Computed values

Crystal	Symmetry	System	Theory	Remark	ω_max(Γ) [cm^-1]	measured
beryllium oxide	Pm-3n, no. 223	external pressure of 10 GPa	r2SCAN meta-GGA	without LO-TO splitting	1090	BeO (bromellite, P63mc) at ambient pressure: highest zone-centre phonon = 1097 cm⁻¹ (Raman)
PtNiAl2	Fm-3m	-	PET-OMAD-S (machine-learned potential)	without LO-TO splitting	317	-
antiperovskite ZnNi₃C	-	-	DFT (PBEsol)	without LO-TO splitting	634	-
MgBaOPo	P6₃mc, no. 186	biaxial ε∥ = +1%, (0001) plane	DFT (PBEsol)	without LO-TO splitting	615	-
PbN3Cl	P21/m	+2.4% uniaxial strain along [001]	DFT (PBEsol)	without LO-TO splitting	2082	-
indium sulfide	Imm2, no. 44	uniaxial [100] strain of +2%	DFT (PBEsol)	without LO-TO splitting	348	unstrained In2S3 (tetragonal defect spinel, I41/amd): highest zone-centre phonon = 367 cm⁻¹ (Raman scattering)
GaOsMoLi	F-43m, no. 216	in the LiMoOsAl lattice	r2SCAN meta-GGA	without LO-TO splitting	442	-
B2 PdMn	-	-	HSE06 hybrid DFT	not the ground state; without LO-TO splitting	196	-
Mg₂BaSb₂	I4/mmm, no. 139	-	r2SCAN meta-GGA	without LO-TO splitting	269	-
NiFeV₄	P4/mmm, no. 123	-	DFT (PBEsol)	without LO-TO splitting	329	-
Mn₂EuSb₂	P-3m1, no. 164	-	DFT (PBEsol)	not the ground state; without LO-TO splitting	245	-
AuSrSb	P-6m2, no. 187	-	r2SCAN meta-GGA	without LO-TO splitting	149	-